## Cr2B (I4/mcm)
r²SCAN results
volume: 9 Å³ per atom
experiment: volume = 9.67 Å³/atom (diffraction)

## Sc3P2 (Pnma)
GGA-PBEsol results
volume: 18 Å³ per atom

## Ba₂HCl₂F (P4/nmm, #129)
r²SCAN results
volume: 23 Å³ per atom

## Ba5Mn5O14 (Ama2)
r²SCAN results
volume: 14 Å³ per atom

## Zr₆Rh₇Ga₁₆ (Fm3̄m, #225)
r²SCAN results
volume: 16 Å³ per atom

## MgZn2Se3 (Cc)
HSE results
volume: 24 Å³ per atom

## ZnPdSeO₆ (P3̄1c, #163)
r2SCAN+rVV10 results
volume: 10 Å³ per atom

## LuNiC₂ (Cm, #8)
r²SCAN results
volume: 11 Å³ per atom

## La₄Al₃O₁₀ (I4/mmm, #139)
r²SCAN results
volume: 12 Å³ per atom

## Ca5Sb3 (P63/mcm)
r2SCAN+rVV10 results
volume: 30 Å³ per atom
experiment: volume = 31.02 Å³/atom (diffraction)

## Cu₂GeO₃ (Cc, #9)
r²SCAN results
volume: 12 Å³ per atom

## C15b LaMgNi₄
BEEF-vdW results
volume: 16 Å³ per atom